First-principles data

PET-OMAD-S+D3(BJ) (machine-learned potential) predicts that CdS (P3221) (remark: doubtful) has an atomic volume of 19.0 Å^3/atom. Experimentally, CdS (F-43m) has a volume of 24.81 Å³/atom (diffraction). PBEsol predicts that monoclinic LaYTl₂TeS₃ (Pm, no. 6) has an atomic volume of 28.9 Å^3/atom. r²SCAN predicts that hexagonal Li₅Ag (P-62m, no. 189) has an atomic volume of 17.8 Å^3/atom. r²SCAN gives orthorhombic Cu₂SiS₂Te (Imm2, no. 44) (under an applied pressure of 12 GPa) an atomic volume of 17.8 Å^3/atom. PET-OMAD-S (machine-learned potential) predicts that tetragonal Mg₂CdZnTe₄ (P-4m2, no. 115) (under biaxial strain of +2% in the (110) plane) has an atomic volume of 32.6 Å^3/atom. PBEsol predicts that trigonal Cu₂InSb₂ (P-3m1, no. 164) has an atomic volume of 21.6 Å^3/atom. PBEsol gives monoclinic Ba₂V₃O₉ (P2₁, no. 4) (under biaxial strain of +1% in the (001) plane) an atomic volume of 14.9 Å^3/atom. In experiments on unstrained Ba2V3O9 (P21), the volume is 14.70 Å³/atom (diffraction). PET-MAD-S 1.6 (machine-learned potential) gives tetragonal BaLaPd₂ (P4/mmm, no. 123) an atomic volume of 26.8 Å^3/atom. HISS gives monoclinic Sr₃Ca₅As₄ (C2, no. 5) an atomic volume of 29.9 Å^3/atom. GFN1-xTB (tight binding) predicts that rhombohedral SnSi₃ (R-3m, no. 166) (under biaxial strain of +3% in the (0001) plane) has an atomic volume of 25.2 Å^3/atom. revTPSS predicts that hexagonal Mg₃HgO₄ (P-6m2, no. 187) has an atomic volume of 13.2 Å^3/atom. r²SCAN predicts that triclinic MgGa₂Se₂STe (P1, no. 1) has an atomic volume of 26.5 Å^3/atom.